Computed values

formula, symmetry, system, method, remark, result, experiment
FrRb2TaTe4, I-42m, I-42m configuration, r2SCAN+rVV10, -, theoretical band gap 1.65 eV, -
CrIn12, Im-3, -, DFT (r2SCAN), not the ground state, atomic volume 25.0 Å³/atom, -
YLuBi2, P4/mmm, -, DFT (PBEsol), -, E_form -0.86 eV atom⁻¹, -
Rb3ErV2O8, P-3m1, -1.2% biaxial strain in the (11-20) plane, CHGNet 0.3.0 (machine-learned potential), not the ground state, E_strain 1.253 meV atom⁻¹; mean in-plane stress σ∥ (positive = tensile) -0.924 GPa, -
NaCl-type CrC, -, -, DFT (r2SCAN), doubtful, longitudinal sound velocity vl (polycrystalline) 8.381 km/s; polycrystalline transverse sound velocity 4.279 km/s; elastic Debye temperature θD 688.2 K, -
antifluorite Mg2Si, -, uniaxial strain ∥ [111]: +0.8%, DFT (r2SCAN), without LO-TO splitting, highest-frequency Γ mode without LO–TO splitting 287 cm^-1, "unstrained Mg2Si (Fm-3m): highest zone-centre phonon = 266.9 cm⁻¹ (300 K, infrared-active TO mode)"
InAl3N3P, Cm, -, WC, -, atomic volume 15.3 Å³/atom, -
C20H12I2N4O4, Cc, -, HSE06+D3(BJ), -, theoretical band gap 2.02 eV, -
NaUO3, Pm-3m, -, DFT (PBEsol), -, magnetization M 0.20 μ_B/atom, -
Sr2UCu2S5, C2/m, -, HISS, -, theoretical band gap 1.73 eV, -
AlN, Fmm2, -, hybrid DFT (HSE06), -, theoretical band gap 2.41 eV, "AlN (phase not stated): band gap = 6.2 eV (extrapolated to 0 K, Varshni fit)"
Ga6PAs5, C2, "+3% strain along [100], no Poisson relaxation", DFT (r2SCAN), -, hole conductivity effective mass (directional harmonic mean) 0.147 m_0; E_strain 8.287 meV atom⁻¹; uniaxial stress σ (positive in tension) 3.870 GPa, -